* TiZn3 (P63/mmc): TPSS atomic volume 14 Å³/atom [experiment: TiZn3 (Pm-3m): volume 15.20 Å³/atom (diffraction)]
* Lu4N2S2Se (C2/m): hybrid DFT (HSE06) computed VBM–CBM gap 2.3 eV
* InGa5Bi6 (P3m1), -2% (0001) biaxial strain: DFT (r2SCAN) unit-cell parameter a 4.460 Å, lattice constant c 22.48 Å, crystallographic density Dx 7.363 g/cm3, mean nearest-neighbour (NN) spacing 2.746 Å, minimum distance from Bi to its nearest neighbors 2.737 Å, longest Bi–X distance (X = first-shell neighbor) 2.907 Å
* CdGaSbTe (R3m), +1.5% (0001) biaxial strain: DFT (PBEsol) strain energy Es 3.478 meV/atom, mean biaxial stress (tension positive) 1.243 GPa
* B2 TiCo (Pm-3m): r²SCAN+SOC net magnetization 0.4 μB per atom
* ordered Cd0.5Zn0.5Te (Pmm2): DFT (LDA) atomic volume 30 Å³/atom
* BaSrInRh3O8 (R3m): SevenNet-l3i5 (machine-learned potential) elastic stiffness c44 4.55 GPa, highest Γ-point phonon frequency of the simulation cell 545.7 1/cm, ν_VRH 0.423
* Ba2SrY (Pmmm): DFT (LDA) lowest zone-center optical phonon frequency (negative if imaginary) 27.85 1/cm
* La3FeRu2Co6 (C2/m): DFT (PBEsol) (remark: doubtful: it relaxed to a cell whose proportions differ from the given one's by over 8%) computed VBM–CBM gap 0.0 eV
* CrZrCN (R3m): RPA@PBEsol (remark: not the ground state; doubtful: it includes the strain energy of another functional's geometry) E_f -0.8 eV atom⁻¹
* NiAs-type PtSn (P63/mmc), +1.5% biaxial strain in the (0001) plane, other dimensions held: hybrid DFT (HSE06) lowest zone-center optical phonon frequency (negative if imaginary) 68.62 1/cm
* BaMgO2 (P4/nmm): DFT (PBEsol) atomic volume 15 Å³/atom